DFT results

| compound | space group | case | functional | remark | result | measured |
|---|---|---|---|---|---|---|
| tetragonal CCoHo | P42/mmc, tetragonal | - | r²SCAN | - | magnetic moment per atom 1.57 μ_B/atom | - |
| CaGa2S4 | I4/m | - | r²SCAN | doubtful | harmonic mean of the directional hole effective masses 0.829 m_0 | - |
| 2H-cuprous chromite | - | parallel spin configuration | DD-PBE0 | - | largest atomic spin magnetic moment 2.862 μB | CuCrO2 (R-3m): ordered moment 2.8 μB (for Cr, give or take 0.2, the largest moment of an elliptical helix, at 5 K, by neutron diffraction, on a single crystal) |
| TaMoN2 | Pmma | - | WC | - | density of states N(E) averaged over approximately EF ± 0.2 eV 0.453 states/eV per atom | - |
| tetragonal GaMnNi2 | I4/mmm, tetragonal | under 10 GPa | CHGNet 0.3.0 (machine-learned potential) | - | volume 11.3 Å3/atom | - |
| tetragonal Gd2S2Te | I4/mmm, tetragonal | - | PET-OMat-S (machine-learned potential) | - | elastic stiffness c11 66.33 GPa; elastic stiffness c12 38.79 GPa; elastic stiffness c13 17.06 GPa; elastic stiffness c33 77.20 GPa; elastic stiffness c44 -19.64 GPa | - |
| monoclinic ordered In0.25Al0.5Ga0.25As0.5Sb0.5 | Cm, monoclinic | - | r²SCAN | - | lattice constant a 15.72 Å; unit cell dimension b 4.253 Å; c-axis length 7.347 Å; density 4.810 g/cm3; average nearest-neighbour interatomic distance 2.543 Å; conventional unit cell angle β 117.4 ° | - |
| orthorhombic Al2Ga3V3 | Pmmm, orthorhombic | - | r²SCAN | - | K0 143 GPa | - |
| monoclinic O7Si2Ti2 | C2/m, monoclinic | - | GGA-PBEsol | - | density of states N(E) averaged over approximately EF ± 0.4 eV 0.472 states/eV per atom; spin polarization near the Fermi level 72.25 %; largest atomic spin magnetic moment 0.761 μB | - |
| Sc3Pd4Zn2 | C2/m | - | vdW-DF | - | density of states N(E) averaged over approximately EF ± 0.2 eV 0.565 states/eV per atom | - |
| Nb2B3 | Cmcm | - | r²SCAN | - | density of states N(E) averaged over approximately EF ± 0.2 eV 0.262 states/eV per atom | - |
| rhombohedral Bi2SSe2 | R3m, rhombohedral | - | rev-vdW-DF2 | - | average electron effective mass 0.16 m_0 | - |
| cubic AsErNi | F-43m, cubic | - | PET-OMat-S (machine-learned potential) | without LO-TO splitting | top zone-centre optical mode 190 cm-1 | - |
| hexagonal GeMgZn | P63/mmc, hexagonal | - | GGA-PBEsol | - | volume 18.3 Å3/atom | - |
| C2H8ClN5O | P-1 | -1.5% uniaxial strain along [001] | HSE06+D3(BJ) | - | calculated Eg 5.89 eV | - |
| CrSb2Se6 | R3 | - | PET-OMat-S (machine-learned potential) | doubtful: it includes the strain energy of another functional's geometry | E_f -0.17 eV/atom | - |